Calculated properties

Crystal; Space group; experiment; Theory; Remark; Calculated VBM–CBM gap [eV]
triclinic LiCd2Al5Te10; #1; -; HSE06; -; 2.65
tetragonal Cu15RhB16S32; #81; -; r2SCANh; -; 1.40
monoclinic scandium vanadate (ScVO4); #13; ScVO4 (I41/amd): optical gap 3.49 eV (77 K, lowest band of the luminescence excitation spectrum); r2SCAN; -; 2.22
tetragonal LiCu15InB15S32; #81; -; B3LYP; -; 3.46
orthorhombic ZnCr2O5; #63; -; HSE06; -; 2.62
tetragonal Li2ZnF4; #91; -; HSE06; -; 7.74
trigonal BPO4NH3; #143; -; HSE06; -; 8.01
tetragonal Mg2NiO4; #91; -; HSE06; -; 3.17
BeAuF7; P3; -; HSE06; -; 3.11
monoclinic CaMo2SiO4(PO4)2; #15; -; rev-vdW-DF2; -; 0.00
hexagonal W3B2C2; #187; -; r2SCAN; -; 0.00
triclinic Ag5Hf2F13; #2; -; r2SCAN+rVV10; -; 1.89
tetragonal Ca2As; #139; -; HSE06; -; 0.41
K4Sc2S5; P21/c; -; HSE06; -; 2.89
triclinic CsBaSr2Mg7Al9N16; #1; -; HSE06; -; 3.77
hexagonal KNbTe2; #187; -; HSE06; -; 1.05
tetragonal BaSrTiO4; #129; -; HSE06; -; 3.51
orthorhombic trivanadium pentoxide (V3O5); #63; V3O5 (semiconducting low-temperature phase, P2/c): optical gap 0.62 eV (single crystal, 296 K, direct-transition plot, approximate, reflectance); r2SCAN+rVV10; -; 0.00
BaSiH4; Pnma; -; HSE06; -; 2.37
La6YBiO12; R-3; -; evGW0; -; 4.98
trigonal CaRhTeO6; #149; -; HSE06; -; 1.67
Sr2MgTeO6; C2/m; -; HSE06; -; 4.58
orthorhombic Ca3VAs3; #62; -; r2SCAN+rVV10; -; 0.00
orthorhombic lead sulphide (PbS); #62; PbS (Fm-3m): band gap 0.41 eV (direct); r2SCAN+rVV10; -; 1.43
K3Y4Te8; R-3m; -; r2SCAN+rVV10; -; 0.00
Y2Th4SnSe12; P-1; -; G0W0 with spin-orbit coupling; -; 0.78
hexagonal InAlSe3; #169; -; HSE06+D3; -; 2.65
NaAgNi2V2O8; P21/m; -; r2SCAN+rVV10; -; 2.04
tetragonal AgZn2AlSe4; #121; -; HSE06; -; 2.16
orthorhombic Er2RhB6; #55; -; r2SCAN; 4f levels left out; 0.00
WMoO6; Pmn21; -; HSE06; -; 2.65
triclinic SnGeO2F4; #2; -; HSE06; -; 4.77